Q: What does DFT (PBEsol) give for tetragonal Cu2ZnCl4 [I-42m, no. 121] (remark: without LO-TO splitting)?
A: The maximum zone-center phonon frequency (no LO-TO splitting) is 285 1/cm.

Task: estimate the PET-OMat-S (machine-learned potential) result for tetragonal TaNi3 ((001) biaxial strain, ε = -3.6%) (remark: without LO-TO splitting).
Answer: maximum zone-center phonon frequency (no LO-TO splitting) 277 1/cm

Task: estimate the BEEF-vdW result for rhombohedral CdTl4P4S [R3m, no. 160] (pressurized to 1.5 GPa) (remark: without LO-TO splitting).
Answer: maximum zone-center phonon frequency (no LO-TO splitting) 297 1/cm

Q: What does optPBE-vdW give for monoclinic PdGeS4 [P2/m, no. 10] (pressurized to 2 GPa) (remark: without LO-TO splitting)?
A: The maximum zone-center phonon frequency (no LO-TO splitting) is 346 1/cm.

Q: What does MACE-MPA-0 (machine-learned potential) give for hexagonal NiCu2Sn2 [P-6m2, no. 187] (+1.2% shear, axes [1-100] and [0001]) (remark: without LO-TO splitting)?
A: The maximum zone-center phonon frequency (no LO-TO splitting) is 221 1/cm.

Task: estimate the SevenNet-l3i5 (machine-learned potential) result for CoNiW2P4 [P-3m1] (remark: without LO-TO splitting).
Answer: maximum zone-center phonon frequency (no LO-TO splitting) 389 1/cm

Task: estimate the PET-OMat-S (machine-learned potential) result for hexagonal YPdAs [P-6m2, no. 187] (remark: without LO-TO splitting).
Answer: maximum zone-center phonon frequency (no LO-TO splitting) 231 1/cm

Q: What does DFT (PBEsol) give for trigonal ScY2LuO6 [P3m1, no. 156] (remark: without LO-TO splitting)?
A: The maximum zone-center phonon frequency (no LO-TO splitting) is 602 1/cm.

Q: What does r2SCAN meta-GGA give for rhombohedral PdAu2Sn4 [R-3m, no. 166] (uniaxial [0001] strain of +1%) (remark: without LO-TO splitting)?
A: The maximum zone-center phonon frequency (no LO-TO splitting) is 165 1/cm.

Q: What does r2SCAN meta-GGA give for rhombohedral CaCdO2 [R-3m, no. 166] (remark: without LO-TO splitting)?
A: The maximum zone-center phonon frequency (no LO-TO splitting) is 468 1/cm.

Q: What does r2SCAN+D3(BJ) give for trigonal ordered W0.5Mo0.5Se1.5Te0.5 [P3m1, no. 156] (remark: without LO-TO splitting)?
A: The maximum zone-center phonon frequency (no LO-TO splitting) is 330 1/cm.

Task: estimate the rVV10 result for Be2Br3I [Cm] (on the lattice of Be2Cl3I) (remark: without LO-TO splitting).
Answer: maximum zone-center phonon frequency (no LO-TO splitting) 561 1/cm

Q: What does r2SCAN meta-GGA give for tetragonal ordered NaIn0.5Ga0.5Te2 [I-4, no. 82] (pressurized to 8 GPa) (remark: without LO-TO splitting)?
A: The maximum zone-center phonon frequency (no LO-TO splitting) is 253 1/cm.

Q: What does HSE06 hybrid DFT give for tetragonal ordered Mo0.5W0.5S3 [P4/n, no. 85] (remark: without LO-TO splitting)?
A: The maximum zone-center phonon frequency (no LO-TO splitting) is 588 1/cm.

Q: What does r2SCAN meta-GGA give for hexagonal LiAuC2 [P-6m2, no. 187] (remark: without LO-TO splitting)?
A: The maximum zone-center phonon frequency (no LO-TO splitting) is 2034 1/cm.
Measurements on it find a highest zone-centre phonon of 1998 cm⁻¹ (Raman).

Q: What does vdW-DF-C09 give for trigonal AsP [P-3m1, no. 164] (remark: doubtful: it relaxed to a cell whose proportions differ from the given one's by over 8%; without LO-TO splitting)?
A: The maximum zone-center phonon frequency (no LO-TO splitting) is 403 1/cm.